* SnGeSeTe (R3m), (11-20) surface, 4.2 Å film: HSE03 calculated minimum vertical band gap 1.236 eV
* ZrGeO₄ (I4̄m2), (100)-oriented surface, 5.8 Å thick layer: PBEsol calculated minimum vertical band gap 2.632 eV
* SnPtSe₄ (P2/c), 2D sheet, 1 ML: HSE06 calculated minimum vertical band gap 2.057 eV
* antifluorite Li₂Se, (111)-oriented surface, 17.2 Å thick layer: HSE06 calculated minimum vertical band gap 4.032 eV
* LiF, (001)-oriented surface, 16.0 Å thick layer: HSE06@PBE calculated minimum vertical band gap 8.832 eV; vs lab value: bulk LiF (Fm-3m): band gap = 14.2 eV (single crystal, direct)
* HfZrN2I2 (R3m): optB88-vdW calculated minimum vertical band gap 1.952 eV
* PbCdTe2 (R-3m), (11-20) surface, 4.4 Å film: PBE calculated minimum vertical band gap 1.497 eV
* orthorhombic BaF2 (Pnma), (010) surface, 8.2 Å film: HSE06@PBE calculated minimum vertical band gap 7.757 eV; vs lab value: bulk BaF2 (fluorite, Fm-3m): smallest direct gap = 11.0 eV (single crystal, Γ15-Γ1 interband transition, above exciton peak, reflection spectra)
* Ge₂SiC (P3m1), (112̄0)-oriented surface, 8.8 Å thick layer: PBEsol (remark: doubtful: the gap is so narrow that the bands may be crossed or inverted) calculated minimum vertical band gap 0.143 eV
* Ga2AlN3 (Imm2), (010) surface, 9.5 Å film: revPBE calculated minimum vertical band gap 2.199 eV; vs lab value: Ga2AlN3 (alloy, P63mc): band gap = 4.09 eV (film, photoluminescence peak)
* PbSi₃C₄ (P3m1): HSEsol calculated minimum vertical band gap 2.064 eV
* Tl₂O (R3̄m), 2D sheet, 1 ML: r2SCAN+rVV10 calculated minimum vertical band gap 1.203 eV
* matlockite PbFCl (P4/nmm), (100)-oriented surface, 6.0 Å thick layer: HSE06@PBE calculated minimum vertical band gap 4.439 eV; vs lab value: bulk PbFCl (P4/nmm): band gap = 5.2 eV (single crystal, reflection spectroscopy)
* α-cristobalite SiO₂, (001)-oriented surface, 8.6 Å thick layer: LDA calculated minimum vertical band gap 3.663 eV; vs lab value: bulk SiO2 (P42/mnm): optical gap = 8.75 eV (single crystal, 290 K, optical absorption threshold)
* Sn₂PtSSe₅ (Cm), 2D sheet, 1 ML: HSE06 calculated minimum vertical band gap 2.397 eV
* w-BN (P63mc): HSE03 calculated minimum vertical band gap 9.694 eV; vs lab value: BN (hexagonal (h-BN), P63/mmc): smallest direct gap = 6.45 eV (film, doped, 300 K, photocurrent excitation spectroscopy)
* 4H-SnS₂, 2D sheet, 3L: HSE06@PBE calculated minimum vertical band gap 2.365 eV; vs lab value: bulk SnS2 (CdI2 type (C6), P-3m1): smallest direct gap = 2.88 eV (direct transition, optical absorption)
* Na₃PS₄, slab model of the (001) surface, thickness ≈ 14 Å, indices referred to the ordered cell: PBE calculated minimum vertical band gap 2.441 eV
* ordered AlP₀.₅As₀.₅ (R3m): AM05 calculated minimum vertical band gap 2.193 eV
* β-InSe, 2D sheet, 1 ML: PBEsol+D3 calculated minimum vertical band gap 1.867 eV; vs lab value: bulk InSe (P63/mmc): band gap = 1.28 eV
* SbPbAsO6 (P312), (11-20) surface, 7.8 Å film: HSE06@PBE calculated minimum vertical band gap 4.190 eV
* SnPtS₄ (C2/m), 2D sheet, 2L: rev-vdW-DF2 calculated minimum vertical band gap 1.223 eV
* GaAl2N3 (Imm2), (010) surface, 18.7 Å film: HSE06@PBE calculated minimum vertical band gap 3.889 eV; vs lab value: GaAl2N3 (alloy, P63mc): band gap = 4.87 eV (film, optical transmittance and reflectance)
* Hf3ZrSSe7 (Cm): GLLB-SC calculated minimum vertical band gap 0.910 eV
* ordered W₀.₅Mo₀.₅S₂ (Cm), 2D sheet, 2L: HSE06@PBE calculated minimum vertical band gap 2.190 eV; vs lab value: bulk W0.5Mo0.5S2 (alloy, 2H, P63/mmc): smallest direct gap = 1.94 eV (80 K, reflectance spectroscopy)
* CdZn₂O₃ (Imm2), (010)-oriented surface, 20.0 Å thick layer: HSE06@PBE calculated minimum vertical band gap 1.722 eV
* AlB2P2Sb (P3m1): rSCAN calculated minimum vertical band gap 0.655 eV
* GeSiO4 (C2221), (110) surface, 15.2 Å film: PBE calculated minimum vertical band gap 4.108 eV
* Zr2N2ClBr (R3m), sheet, 1 layer: LDA calculated minimum vertical band gap 2.026 eV
* ordered In₀.₂Al₀.₈Sb (R3m), (112̄0)-oriented surface, 8.9 Å thick layer: r2SCAN calculated minimum vertical band gap 1.456 eV
* cubic SrCl₂: PBE+D4 calculated minimum vertical band gap 5.507 eV; vs lab value: band gap = 7.5 eV (Cl K and L2)
* Pb₄SnTe₅ (R3̄m), (112̄0)-oriented surface, 9.1 Å thick layer: optB88-vdW calculated minimum vertical band gap 0.909 eV; vs lab value: Pb0.8Sn0.2Te (alloy, Fm-3m): band gap = 0.21 eV (300 K, p-type, near-surface region, from extrapolation of capacitance curve, electrolyte capacitance-voltage)